Computed values

[hybrid DFT (HSE06)] Bi2CaO6 [P-31m], neutral O monovacancy, calculated in a cell of 27 atoms: calculated largest E_g near the Fermi energy = 1.978 eV, calculated ε(lowest unoccupied) − ε(highest occupied) = 1.978 eV
[WC] TaNbVN3 [P3m1]: enthalpy of formation = -1.30 eV/atom
[SOGGA] BiCaCu [F-43m] (remark: doubtful: it includes the strain energy of another functional's geometry): enthalpy of formation = -0.46 eV/atom
[PET-OMat-S (machine-learned potential)] Al3As6Ga5P2 [Pm], neutral Ga antisite on the P site (next to 2 Al and 2 Ga), 32 atoms per supercell, pure elements as reference: E_f = 2.55 eV
[WC] Mg3RhCu2, (110) film, about 9 Å thick: vacuum work function = 3.65 eV
[DFT (r2SCAN)] Ga5Mn2 [P4/mbm], (100) slab, t_film = 13.0 Å: N(E) within ~0.2 eV of E_F = 0.442 states/eV per atom, near-E_F spin polarization = -18.18 %, largest local magnetic moment (spin contribution) = 3.699 Bohr magnetons
[hybrid DFT (HSE06)] Ge3O8Sn [C2/m], vanadium-on-Ge substitution (site 2 of 2), 1/9 substitution: substitution energy = -2.69 eV
[hybrid DFT (HSE06)] Al3Pt2 [P-3m1], Sc-on-Pt substitution, 1/18 substitution: N(E) within ~0.4 eV of E_F = 0.184 states/eV per atom
[DFT (r2SCAN)] Pd2SbY, (11-20)-oriented film, thickness t ≈ 11 Å (ordered-cell indices), Au substitution at the outermost Pd sites: N(E) within ~0.2 eV of E_F = 0.501 states/eV per atom
[SevenNet-l3i5 (machine-learned potential)] Fe2PdRh [P4/mmm], neutral Pd monovacancy, 32 atoms per supercell, pure elements as reference: E_f = 1.46 eV
[DFT-PBEsol] Ti6CuAl [P-6m2], neutral Ti vacancy (site 2 of 2), 24-atom cell: N(E) within ~0.4 eV of E_F = 1.315 states/eV per atom
[DFT (r2SCAN)] Pt4Rh7Ru [P-3m1]: enthalpy of formation = -0.01 eV/atom
[hybrid DFT (HSE06)] Cl2Fr4O [I4/mmm], (100) slab, t_film = 8.7 Å: EA = 1.56 eV
[BEEF-vdW] AlCaGa2 [Pnma], (001) slab, t_film = 11.2 Å (remark: doubtful: it includes the strain energy of another functional's geometry): specific surface energy = 0.86 J/m2
[DFT-PBEsol] CoPt4 [R-3m], (10-11) slab, t_film = 4.7 Å: magnetic moment per atom = 0.55 μB/atom
[DFT-PBEsol] B4Mn3 [Immm]: magnetic moment per atom = 0.65 μB/atom
[DFT-PBEsol] Au4BaLa [P6/mmm]: B_0 = 64 GPa
[hybrid DFT (HSE06)] AlB2-type scandium diboride, Se-on-B substitution, 1/16 substitution: substitution energy = 1.96 eV
[DFT (LDA)] O4TiW [P21212] (remark: doubtful: the average over energy may be far from the value at the Fermi level itself, and can even change the other way): N(E) within ~0.4 eV of E_F = 0.582 states/eV per atom
[MGGAC] AuCoIr2La6 [R3]: N(E) within ~0.4 eV of E_F = 0.808 states/eV per atom
[hybrid DFT (HSE06)] BaSb2Th [R-3m], (11-20) slab, t_film = 4.6 Å: calculated min. direct gap = 1.714 eV
[rVV10] MoNbSe4 [C2/m], freestanding sheet, number of layers: 1: N(E) within ~0.2 eV of E_F = 0.684 states/eV per atom
[DFT-PBEsol] Ca5Ga2N4 [P21/c], Sc-on-Ca substitution (site 3 of 3), 1/20 substitution (remark: doubtful: the moment doesn't fit the electron count, so bands are partly filled on this k-mesh): net spin magnetic moment per cell = 1.341 Bohr magnetons, largest local magnetic moment (spin contribution) = 0.044 Bohr magnetons
[DFT-PBEsol] CuNi2Ru [P-6m2], (11-20) slab, t_film = 7.7 Å: vacuum work function = 4.69 eV
[r²SCAN+rVV10] Co2GeMoSi2Ti3 [Pm]: cell volume per atom = 13.6 Å^3/atom
[DFT-PBEsol] BaPbS4Sr [P21/m]: enthalpy of formation = -1.24 eV/atom
[hybrid DFT (HSE06)] CuKS [Pnma], Te-on-S substitution, 1/8 substitution: substitution energy = 0.72 eV
[r²SCAN+rVV10] TiVW4N6 [Pm], C substituting for N (site 4 of 6), 1 in 12: substitution energy = 0.45 eV
[hybrid DFT (HSE06)] CN2O3Ti6 [C2/m], (100) slab, t_film = 6.4 Å: N(E) within ~0.2 eV of E_F = 0.359 states/eV per atom
[DFT (LDA)] ilmenite-type zinc tin trioxide: calculated min. direct gap = 1.552 eV; vs experiment: optical gap = 3.7 eV (at an unstated temperature, by optical absorption)
[HSE03] CuNiSi2Y [I-4m2], (100) slab, t_film = 11.8 Å: calculated band-gap energy = 0.00 eV
[hybrid DFT (HSE06)] Pb3Hf2SnO9 [P3m1], S substituting for O (site 2 of 3), 1 in 18: calculated largest E_g near the Fermi energy = 2.770 eV, calculated ε(lowest unoccupied) − ε(highest occupied) = 2.770 eV